Computed values

KSn2BiF2 (space group P-6m2, no. 187), at 2 GPa; GGA-PBEsol; volume: 20.7 Å³ per atom
Cd2ZnCl6, 2D sheet; r2SCAN+D3(BJ); computed band gap Eg: 5.04 eV
CaCO3 (space group Pnma), +1.6% biaxial strain in the (001) plane; r²SCAN; computed Eg (direct): 5.508 eV
W2MoSi6 (space group Fmmm, no. 69), +0.8% uniaxial strain along [010]; GGA-PBE; unit-cell parameter a: 4.554 Å; unit-cell edge length b: 7.933 Å; c lattice constant: 13.67 Å; calculated density: 8.502 g/cm^3; average nearest-neighbor distance ⟨dNN⟩: 2.622 Å; shortest Si–neighbor distance in the first coordination shell: 2.618 Å
tetragonal K2SnCl6 (space group P4/mnc); PET-OMat-S (machine-learned potential); volume: 30.3 Å³ per atom [experiment: volume 27.61 Å³/atom (diffraction)]
TiNbSi2 (space group Pmmm, no. 47); PET-MAD-S 1.6 (machine-learned potential); bulk modulus B: 140 GPa
WMo2 (space group Fmmm, no. 69), -0.75% biaxial strain in the (001) plane; RPBE; mean density of states in a window of roughly ±0.2 eV centred on EF: 0.541 states/eV per atom; average vF: 7.661 10⁵ m/s
InGa5Se6 (space group Cm, no. 8); PBE+D3(BJ); computed band gap Eg: 0.65 eV
TiCoAl2 (space group Fm-3m); GGA-PBE; magnetic moment per atom: 0.35 μ_B/atom
CrF2 (space group P21/c, no. 14), +1.2% biaxial strain in the (100) plane; r2SCAN0; magnetic moment per atom: 1.33 μ_B/atom
Ta5Nb5Si6 (space group I-4, no. 82), +0.8% biaxial strain in the (001) plane; MACE-MPA-0 (machine-learned potential); strain energy: 2.623 meV/atom; average in-plane stress (σxx + σyy)/2 (tensile > 0): 3.246 GPa
naquite (FeSi), at 4 GPa; GGA-PBE (remark: without LO-TO splitting); highest-frequency Γ mode without LO–TO splitting: 478 cm⁻¹ [experiment: FeSi (cubic, P213) at ambient pressure: highest zone-centre phonon 466 cm⁻¹ (single crystal, 20 K, infrared reflectivity with Kramers-Kronig analysis)]